Simulation summary

cubic ScAgCuIn (F$\bar{4}$3m) was studied in HSE, where its N(E) within ~0.4 eV of E$_{F}$ equals 0.295 states/eV per atom, its G$_{Hill}$ equals 37.25 GPa, its Hill-averaged Young's modulus equals 98.75 GPa, its C$_{11}$ equals 114.8 GPa, its C$_{12}$ equals 83.99 GPa and its C$_{44}$ equals 66.33 GPa.

Within r2SCAN+SOC, rhombohedral Sc$_{4}$Au$_{2}$ZnAl (R$\bar{3}$m) (remark: doubtful: it includes the strain energy of another functional's geometry) is found to have an E$_{f}$ of -0.67 eV atom⁻¹.

tetragonal FrCsPtH$_{2}$ (I4mm) (periodic 1/1 multilayer) was studied in GGA-PBEsol, where its conduction-band effective mass equals 0.34 m0.

orthorhombic BeMg$_{2}$SSe$_{2}$ (Imm2) was studied in HSE, where its calculated band gap equals 3.77 eV.

tetragonal ordered ZrVGe$_{0.5}$Si$_{0.5}$ (P4mm) was studied in r²SCAN, where its mean atomic volume equals 16.6 Å³/atom.

Within SevenNet-0 (machine-learned potential), tetragonal ordered NdCd$_{0.5}$Hg$_{0.5}$ (P4/mmm) (periodic 1/1 multilayer) is found to have a mean atomic volume of 28.8 Å³/atom.

tetragonal Mg$_{2}$Cd$_{2}$CoCu$_{3}$ (P4mm) (periodic 1/1 multilayer) was studied in GGA-PBEsol, where its calculated band gap equals 0.00 eV.

HfZrCS (P-6m2) was studied in PET-OMAD-S (machine-learned potential), where its K$_{0}$ equals 165 GPa.

rhombohedral TiSeHBr (R3m) was studied in r2SCAN+rVV10 (remark: doubtful: it includes the strain energy of another functional's geometry), where its E$_{f}$ equals -1.11 eV atom⁻¹.

cubic ordered Mg$_{0.75}$Zn$_{0.25}$S (P$\bar{4}$3m) was studied in HSE03, where its reflectance at 589 nm equals 12.80 %, its refractive index at a wavelength of 589 nm equals 2.114, its imaginary part of the refractive index at 589 nm equals 0.000, its refractive index at a wavelength of 193 nm equals 2.905 and its imaginary part of the refractive index at 193 nm equals 1.037.

MoO3 (P63) was studied in GGA-PBEsol, where its mean atomic volume equals 12.1 Å³/atom. In the lab, MoO3 (Pnma) shows a volume of 12.69 Å³/atom (diffraction).

Within PET-MAD-S 1.6 (machine-learned potential), tetragonal ordered Hf$_{0.5}$Ti$_{0.5}$V$_{3}$ (P4mm) (periodic 1/1 multilayer) is found to have a G$_{Hill}$ of 22.97 GPa, a Hill-averaged Young's modulus of 64.61 GPa, a maximum zone-centre vibrational frequency of the computational cell of 238.6 1/cm, a polycrystalline Poisson's ratio ν (Hill average) of 0.406, a polycrystalline longitudinal elastic wave velocity v$_{l}$ of 4.447 km/s and a S-wave velocity of the polycrystalline material of 1.768 km/s.